First-principles data

With HSE12s, we obtain for Ba2SOCl2 (C2) (on the lattice of Ca2SOCl2) a calculated VBM–CBM gap of 3.40 eV.
With DFT-HSE06, we obtain for tetragonal Ag1 Al1 Cd2 Te4 (I-42m) an effective mass of electrons of 0.12 m0.
With TASK, we obtain for oxammite (C2H10N2O5) (remark: doubtful) a hole effective mass mh* harmonically averaged over directions of 5.581 m0.
With DSH, we obtain for rhombohedral Ba3 O9 W2 (R-3m) (at 6 GPa) a calculated direct band gap of 5.116 eV.
With DFT-r2SCAN, we obtain for monoclinic ordered In0.75Al0.25N (Cm) an a of 12.60 Å, a cell parameter along the b axis of 3.424 Å, a c of 5.955 Å, a ρ of 6.247 g/cm³, a mean nearest-neighbor separation of 2.021 Å and a β (conventional cell) of 117.8 deg.
Calculations on triclinic C26H17F2NO4 (P-1) with SevenNet-l3i5+D3(BJ) (machine-learned potential) yield a formation energy of -0.24 eV per atom.
With DFT-PBEsol, we obtain for cubic Co3 Ru5 (Im-3m) (remark: doubtful) a density of states within about 0.2 eV of the Fermi energy of 1.771 states/eV per atom, a spin polarisation near the Fermi level of -35.10 % and a maximum local spin moment of 1.252 μB.
With DFT-PBEsol, we obtain for MnGe (P213) (+1% biaxial strain in the (111) plane) an a of 4.700 Å, a ρ of 8.165 g/cm³, a mean nearest-neighbor separation of 2.393 Å, a shortest Ge nearest-neighbour distance of 2.373 Å, a distance from germanium to the furthest atom in its first coordination sphere of 2.930 Å and a perpendicular strain ε⊥ along the (111) normal of -0.783 %. Experiment gives unstrained MnGe (B20 (FeSi type), P213) a = 4.795 Å (X-ray powder diffraction).
With DFT-HSE06, we obtain for orthorhombic Ag2 Cd1 Pd4 (Immm) a calculated VBM–CBM gap of 0.00 eV.
Calculations on triclinic C22H2F10O2S3 (P-1) with rVV10 yield an average volume per atom of 12.4 A^3/atom. Experimentally, it has a volume of 12.86 Å³/atom (150 K, diffraction).
With DFT-PBEsol, we obtain for MoCoNi2Si5 (Imm2) a calculated VBM–CBM gap of 0.00 eV.
With mBEEF, we obtain for ZrCoGe (P63/mmc) a calculated VBM–CBM gap of 0.00 eV.